hexagonal chromium nitride (CrN) (No. 187); DFT-LDA; average volume per atom 7.7 Å³/atom [measured: CrN (Fm-3m): volume 8.92 Å³/atom (diffraction)]
WMo3Se8 (P-6m2); DFT-LDA; average volume per atom 19.4 Å³/atom